Simulation summary

| compound | symmetry | system | method | theoretical smallest direct gap [eV] | measured |
|---|---|---|---|---|---|
| Pb5SSeTe3 | I4mm | +1.6% uniaxial strain along [001] | hybrid DFT (HSE06) | 1.027 | - |
| ordered Ge2.5Si0.5N4 | R-3m | - | r2SCAN+rVV10 | 2.514 | - |
| RuAs2 (ruthenium diarsenide) | Pnnm | using the RuP2 cell parameters | hybrid DFT (HSE06) | 1.595 | - |
| NaAgB2H8 | P3m1 | - | revPBE | 3.834 | - |
| KLiTa2O6 | R3 | - | DFT-PBE | 2.745 | - |
| SrLaGaO4 (strontium lanthanum gallate) | I4mm | under biaxial strain of +1.5% in the (110) plane, other dimensions fixed | DFT-PBEsol | 3.441 | - |
| ordered Hf0.5Zr0.5Se2 | - | atomically thin sheet, +3% uniaxial strain along the shortest lattice vector, other dimensions fixed | hybrid DFT (HSE06) | 1.244 | - |
| ordered In1.5Al0.5O3 | R3 | ε_biax = +2.4% in the (0001) plane | WC | 1.288 | - |
| BaTiO3 | I4/m | +2% biaxial strain in the (001) plane | hybrid DFT (HSE06) | 3.935 | unstrained BaTiO3 (tetragonal, P4mm): smallest direct gap 3.05 eV (single crystal, 298 K, from k^2 extrapolation, optical absorption edge) |
| Ge2N2O | Cmc21 | uniaxial strain ∥ [001]: -1% | vdW-DF-C09 | 2.809 | - |
| InGa2Al2P5 | Imm2 | under biaxial strain of -3.6% in the (010) plane, other dimensions fixed | DFT (LDA) | 0.910 | - |
| WMoS4 | P-3m1 | -2% biaxial strain in the (0001) plane | DFT-PBEsol | 1.783 | unstrained WMoS4 (alloy, P63/mmc): smallest direct gap 1.92 eV (80 K, reflectance) |
| ilmenite-type MgGeO3 | R-3 | - | hybrid DFT (HSE06) | 5.548 | MgGeO3 (Pbca): optical gap 5.68 eV (polycrystal, 295 K, diffuse reflectance) |
| K2TaNbO6 | Fm-3m | - | HSE06@PBE | 3.610 | - |
| ordered AlAs0.75Sb0.25 | Pmm2 | ε_biax = -0.8% in the (100) plane | DFT-PBEsol | 0.855 | - |
| pyrochlore La2Ti2O7 | Fd-3m | - | r2SCAN0 | 5.409 | La2Ti2O7 (monoclinic perovskite, P21): band gap 3.8 eV |
| W3MoSe7Te | P3m1 | - | PBE0@PBE | 2.317 | - |
| smithsonite (ZnCO3) | R-3c | -1% biaxial strain in the (10-10) plane | mBJ | 6.738 | - |
| CdSnO2 | P4mm | - | LDA (VWN) | 1.142 | - |
| SnGe2SiO8 | C2/m | - | DFT (r2SCAN) | 2.761 | - |
| SrTiO3 | P63/mmc | +3.6% biaxial strain in the (0001) plane, other dimensions held | PBE0 | 3.937 | unstrained SrTiO3 (perovskite, Pm-3m): smallest direct gap 3.75 eV (ellipsometry) |
| 4H-tin disulfide | P63mc | - | GW (G₀W₀@PBE) | 2.266 | SnS2 (CdI2 type (C6), P-3m1): smallest direct gap 2.88 eV (direct transition, optical absorption) |
| ordered Cd0.5Zn0.5Se | P3m1 | pressurized to 6 GPa | PBE0@PBE | 2.584 | Cd0.5Zn0.5Se (alloy, F-43m) at ambient pressure: band gap 2.1 eV (experimental value quoted from Adachi's 2009 compilation) |
| beta-sodium hydrogen sulfate | - | [100], [010] shear strain component = +1.2% | HSE06@PBE | 7.796 | - |